DFT results

At the PBE level, rock-salt NaBr (Fm-3m) (at 8 GPa) shows a low-frequency dielectric constant of 4.7. In experiments on NaBr (Fm-3m) at ambient pressure, the static permittivity is 6.44 (298 K, at 1.6 kHz).
At the PBE level, YScInN3 (#156) (sheared by +1.5% between the [11-20] and [1-100] axes) shows a low-frequency dielectric constant of 51.0.
At the PBEsol level, YAlO3 (yttrium orthoaluminate) (#167) (remark: doubtful) shows a low-frequency dielectric constant of 56.5. In the lab, YAlO3 (orthorhombic, Pnma) shows a static permittivity of 16 (at 1 MHz).
At the PBEsol level, ordered Mg0.75Cd0.25S (#215) (under biaxial strain of -3% in the (111) plane) shows a low-frequency dielectric constant of 7.1.
According to PBE, ordered Mg0.25Zn0.75O (#38) (uniaxial strain ∥ [010]: -2%) (remark: doubtful) has a low-frequency dielectric constant of 8.6.
According to r²SCAN+D3(BJ)-ATM, zinc blende boron phosphide (#216) (under biaxial strain of +1.5% in the (001) plane) has a low-frequency dielectric constant of 8.8. Measurements on unstrained BP (F-43m) find a static permittivity of 11.
At the PBE level, CuAu-ordered GaAlN2 (P-4m2) (-0.5% biaxial strain in the (110) plane) shows a low-frequency dielectric constant of 9.5.
At the r2SCAN level, ordered Ge0.125Si0.875C (#156) shows a low-frequency dielectric constant of 10.0.
At the r2SCAN level, eitelite Na2MgC2O6 shows a low-frequency dielectric constant of 6.7.
At the PBEsol level, chalcopyrite copper aluminium diselenide (#122) (under biaxial strain of +3% in the (001) plane) (remark: doubtful) shows a low-frequency dielectric constant of 10.4. When unstrained CuAlSe2 (I-42d) is measured, the static permittivity is 8.28 (in the basal plane, polarised infrared reflectivity).
According to PBEsol, Mg4SnSiO8 (#156) (ε = +1.5% along [0001], all other strain components zero) has a low-frequency dielectric constant of 11.6.
According to PBE, rock salt rubidium bromide (#225) has a low-frequency dielectric constant of 5.7. Experimentally, it has a static permittivity of 4.9 (infrared reflectivity oscillator fit).
At the PBEsol level, ZnSe (zinc(II) selenide) (in the ZnS lattice) shows a low-frequency dielectric constant of 8.8. In the lab, unstrained ZnSe (phase not stated) shows a static permittivity of 9.1 (single crystal, low frequency, cubic).
According to PBEsol, matlockite (PbFCl) (#129) ((100)-plane biaxial strain: -3%, cell clamped out of plane) has a low-frequency dielectric constant of 25.1.
At the PBEsol level, ordered AlP0.25As0.75 (#25) (under biaxial strain of +3% in the (001) plane) (remark: doubtful) shows a low-frequency dielectric constant of 11.7.
At the PBEsol level, InGa2ScN4 (P3m1) (-0.5% uniaxial strain along [0001]) (remark: doubtful) shows a low-frequency dielectric constant of 12.2.
At the PBEsol level, HfZrGe2O8 (#119) (under biaxial strain of -3% in the (001) plane) shows a low-frequency dielectric constant of 14.7.
According to PBE, chalcopyrite beryllium silicon nitride (uniaxial strain ∥ [001]: +2.4%) has a low-frequency dielectric constant of 8.8.
According to PBEsol, zinc-blende BeSe (F-43m) (+1.5% shear strain between [110] and [001]) has a low-frequency dielectric constant of 7.7.
At the PBEsol level, SrHfO3 (Imma) (+1% uniaxial strain along [100]) shows a low-frequency dielectric constant of 34.8. In the lab, unstrained SrHfO3 (orthorhombic perovskite, Pnma) shows a static permittivity of 26.2 (300 K, parallel-plate capacitance).
At the PBEsol level, Al3As2Sb (#44) (remark: doubtful) shows a low-frequency dielectric constant of 12.4.
According to PBE, CsO3Cl (#160) ((11-20)-plane biaxial strain: +1.5%, cell clamped out of plane) has a low-frequency dielectric constant of 7.1.
At the LDA level, Ba2CaMoO6 (#87) shows a low-frequency dielectric constant of 27.8.
According to PBEsol, La2GeSiO7 (#8) has a low-frequency dielectric constant of 11.9.